We ran DFT-HSE06 on BaPdZn2 intermetallic in R-3m, no. 166 (ε_biax = +3.6% in the (0001) plane, all other strains zero) and found that its lowest optical phonon at the zone centre (negative if imaginary) is 42.61 cm⁻¹.
We ran PET-OMAD-S (machine-learned potential) on cesium palladium hydride (Cs2PdH4) in P4_2/mnm, no. 136 (uniaxially strained by +1.2% along [001]) and found that its energy relative to the unstrained cell is 0.204 meV/atom and its uniaxial stress, positive in tension is 0.211 GPa.
When MgGe4O9 in C2, no. 5 is calculated with DFT-HSE06 (remark: without LO-TO splitting), the highest zone-center phonon is 922 cm⁻¹.
We ran LAK on TaRuIrRh intermetallic in Pmmm, no. 47 (using the TaRuIrCo cell parameters) and found that its density of states within about 0.2 eV of the Fermi level is 0.648 states/eV per atom and its mean Fermi velocity is 5.144 10⁵ m/s.
We ran PBE0 on ordered Cd0.5Zn0.5Te in Pmc2_1, no. 26 (+4.5% shear deformation between [100] and [001]) and found that its theoretical smallest direct gap is 2.411 eV.
We ran DFT-PBEsol on NaSr2InI6 in R3 and found that its formation energy is -1.51 eV per atom.
When lanthanum scandium indium nitride (La5ScIn2N2) in I4/mmm, no. 139 is calculated with TM, the volume is 25.0 Å³ per atom.
We ran optB88-vdW on strontium scandium bismuth oxide (Sr2ScBiO6) in R-3, no. 148 (using the Ba2ScBiO6 cell parameters) and found that its theoretical band gap is 1.58 eV.
When cesium potassium rubidium selenide (Cs2KRbSe2) in P-4m2, no. 115 (using the Cs2KRbTe2 cell parameters) is calculated with HSE03+SOC, the theoretical band gap is 2.00 eV.
When LuScCu2O2Te2 in P4mm, no. 99 is calculated with DFT-HSE06, the theoretical band gap is 1.24 eV.
We ran SOGGA on ordered ZnS0.75Se0.25 in Pmm2, no. 25 and found that its lowest optical phonon at the zone centre (negative if imaginary) is 61.95 cm⁻¹, its mean electronic relative permittivity is 6.423 and its long-wavelength refractive index (mean over directions) is 2.534.
When Rb2CsKAg4S4 in C2/m, no. 12 is calculated with DFT-r2SCAN, the lowest optical phonon at the zone centre (negative if imaginary) is 46.31 cm⁻¹.
We ran HISS on Sr2Cr3As2O2 in I-4m2 and found that its density of states within about 0.2 eV of the Fermi level is 0.227 states/eV per atom, its spin polarisation near the Fermi level is 32.58 % and its largest spin moment on one atom is 3.807 μB. In experiments on Sr2Cr3As2O2 (I4/mmm), the ordered moment is 2.19 μB (for Cr, 4 K, neutron powder diffraction).
We ran HSE06+D3 on hafnium sulfide (HfS3) in P2_1/m, no. 11 (uniaxially strained by +2% along [100]) and found that its longest distance from S to its first shell of neighbours is 2.734 Å and its mean transverse strain is -0.253 %.
We ran MACE-MPA-0 (machine-learned potential) on ScAgZnAl intermetallic in F-43m, no. 216 (remark: without LO-TO splitting) and found that its highest zone-center phonon is 226 cm⁻¹.
When Ag2In intermetallic in Cmcm, no. 63 ((001) plane strained biaxially by -0.75%) is calculated with SevenNet-0 (machine-learned potential), the energy relative to the unstrained cell is 0.410 meV/atom and the mean in-plane stress, positive in tension is -0.432 GPa.
We ran DFT (LDA) on gold indium antimonide (AuInSb2) in P4/mmm, no. 123 (remark: doubtful: it includes the strain energy of another functional's geometry) and found that its formation energy is 0.14 eV per atom.
We ran DFT-r2SCAN on In4AlP4Sb in Imm2, no. 44 (under uniaxial strain of +1.5% in the [010] direction, other dimensions fixed) (remark: without LO-TO splitting) and found that its highest zone-center phonon is 387 cm⁻¹.
When Sn2Pb2S3Se in Cm, no. 8 is calculated with PET-OMat-S (machine-learned potential), the formation energy is -0.49 eV per atom.
We ran DFT-PBEsol on K2NaAgF6 in Fm-3m (on the lattice of K2NaCuF6) (remark: doubtful: a missing or small moment may come from starting with too little spin, or none) and found that its lowest optical phonon at the zone centre (negative if imaginary) is -89.17 cm⁻¹.
We ran MS0 on LiTaOsPb intermetallic in F-43m, no. 216 and found that its theoretical band gap is 0.75 eV.
When Sc3ZnAl2 intermetallic in P4/mmm, no. 123 ((110) plane strained biaxially by +1.5%) is calculated with HSEsol, the theoretical band gap is 0.00 eV.
When RbNaSb2S4 in C2, no. 5 is calculated with MS2, the theoretical band gap is 1.75 eV.
We ran PET-OMAD-S (machine-learned potential) on BaSbAuTe3 in P2_1/m, no. 11 and found that its volume is 32.5 Å³ per atom.
We ran DFT-HSE06 on NaTbO2 in I41/amd (-1% biaxial strain in the (001) plane) and found that its largest spin moment on one atom is 5.882 μB.
We ran HSE03 on ordered PbGe0.5Sn0.5 in P3m1, no. 156 and found that its theoretical band gap is 0.00 eV.
When PdIn in Pm-3m (+1.6% uniaxial strain along [110], other dimensions held) is calculated with DFT-r2SCAN, the mean distance to the nearest neighbour is 2.829 Å, the shortest distance from In to its first shell of neighbours is 2.829 Å and the longest distance from In to its first shell of neighbours is 2.859 Å.
When Ag2CdGeS3Se in Cm, no. 8 is calculated with DFT-PBEsol (remark: without LO-TO splitting), the highest zone-center phonon is 359 cm⁻¹.
We ran DFT (LDA) on KAgF6 in R-3m (at 1.5 GPa) and found that its volume is 12.8 Å³ per atom.
When titanium hafnium molybdenum carbide (Ti2HfMoC4) in P2/m, no. 10 is calculated with r2SCAN-L, the density of states within about 0.2 eV of the Fermi level is 0.382 states/eV per atom.
When calcium lead tungsten oxide (Ca2PbWO6) in C2/m, no. 12 is calculated with DFT-HSE06, the theoretical band gap is 2.71 eV.
We ran DFT-r2SCAN on In2CoNiSb2 in R3m (-0.5% biaxial strain in the (10-10) plane) and found that its lowest optical phonon at the zone centre (negative if imaginary) is 76.87 cm⁻¹.